Calculated properties

[r2SCAN] orthorhombic CuSc in No. 62: volume = 17.6 Å³/atom; vs experiment: CuSc (Pm-3m): volume 17.26 Å³/atom (diffraction)
[r2SCAN] monoclinic EuPt2S4O16 in No. 12: states at Fermi level with spin-orbit coupling = 0.44 per eV per atom
[r2SCAN] CsCl-type MoTa: interband ε2 (0.5 eV) = 41, interband ε2 (0.75 eV) = 31, interband ε2 (1 eV) = 27, interband ε2 (1.25 eV) = 29, interband ε2 (1.5 eV) = 18, interband ε2 (2 eV) = 15
[r2SCAN] rhombohedral Ir3CrNa4S8 in No. 166: largest spin moment within a sphere = 2.80 μB
[r2SCAN] CeRu2Si2 in I4/mmm: states at the Fermi level = 0.64 per eV per atom
[r2SCAN+rVV10] BaY2Te4 in Cmcm: mean Bader basin volume (Ba) = 28.6 Å³, mean Bader basin volume (Y) = 16.6 Å³, mean Bader basin volume (Te) = 46.5 Å³
[HSE06] monoclinic C4H10CuN2O4 in No. 12: calculated least direct gap = 4.13 eV
[r2SCAN] rhombohedral AuPtRh2Sc4 in No. 166: mean Bader charge (Sc) = 1.62 e, mean Bader charge (Rh) = -1.48 e, mean Bader charge (Pt) = -1.91 e, mean Bader charge (Au) = -1.62 e
[r2SCAN] Ti3Ni2Si4 in C2/m: interband ε2 (0.5 eV) = 60, interband ε2 (0.75 eV) = 42, interband ε2 (1 eV) = 33, interband ε2 (1.25 eV) = 29, interband ε2 (1.5 eV) = 24, interband ε2 (2 eV) = 18
[r2SCAN] monoclinic Au9Pt3Sr in No. 12: permittivity at 633 nm (ε1) = -3.4, permittivity at 633 nm (ε2) = 19
[r2SCAN] La2Rh3IrSi4 in P-4m2: mean Bader charge (La) = 1.57 e, mean Bader charge (Rh) = -0.93 e, mean Bader charge (Ir) = -1.58 e, mean Bader charge (Si) = 0.31 e
[r2SCAN] YHf4Rh5 in P4/mmm: states at the Fermi level = 0.65 per eV per atom
[r2SCAN+U] orthorhombic Mn2CaO4 in No. 63: largest spin moment within a sphere = 3.31 μB, best other order less best altermagnet = -26 meV per magnetic atom; vs experiment: Mn2CaO4 (orthorhombic, Pbcm): ordered moment 3.6 μB (for Mn, 4.2 K)
[r2SCAN+U] rhombohedral Ni2Fe3WP6O24 in No. 146: mean Bader charge (Ni) = 1.46 e, mean Bader charge (Fe) = 2.07 e, mean Bader charge (W) = 2.99 e, mean Bader charge (P) = 3.90 e, mean Bader charge (O) = -1.48 e
[r2SCAN+rVV10] monoclinic Cu2SrCs2I6 in No. 12: volume = 42.1 Å³/atom
[r2SCAN] tetragonal ordered Hf0.5Zr0.5O2 in No. 115: distance to the next valence band = 0.00 eV
[r2SCAN] orthorhombic IrLaGeSi in No. 63: mean interband ε2 from 800 to 2500 nm = 25
[r2SCAN] hexagonal Ga5RhY3 in No. 189: unscreened plasma energy of free electrons = 3.09 eV, least unscreened plasma energy over polarisations = 2.87 eV, lowest plasmon = 14.16 eV, sunlight absorbed by an opaque piece = 48 %, daylight through a 10 nm film = 20 %, width of hyperbolic range = 0.00 eV
[r2SCAN+rVV10] hexagonal UCeH2Br4 in No. 187: electrons per atom (filled shells, H 1s) = 1.1, band centre from the valence band top (filled shells, H 1s) = -4.18 eV, electrons per atom (filled shells, Br 4p) = 5.2, band centre from the valence band top (filled shells, Br 4p) = -4.40 eV
[r2SCAN] rhombohedral ReLa6O12 in No. 148: mean electron effective mass = 14.00 m_e
[r2SCAN] tetragonal FeMnYSi2 in No. 119: nearest neighbours (Fe–Si) = 2.40 Å, nearest neighbours (Mn–Si) = 2.40 Å, nearest neighbours (Y–Si) = 3.02 Å
[r2SCAN shifted to the HSE06 gap] triclinic YSbO4 in No. 2: refractive index at long wavelengths = 1.94, electronic permittivity = 3.75, refractive index at 589 nm = 1.97, birefringence at long wavelengths = 0.042, birefringence at 589 nm = 0.043, Abbe number = 41
[r2SCAN+rVV10] triclinic C6H16N2O10Te2V2 in No. 2: bulk modulus = 30 GPa
[r2SCAN] tetragonal Pd5ScSb in No. 123: states at Fermi level with spin-orbit coupling = 0.21 per eV per atom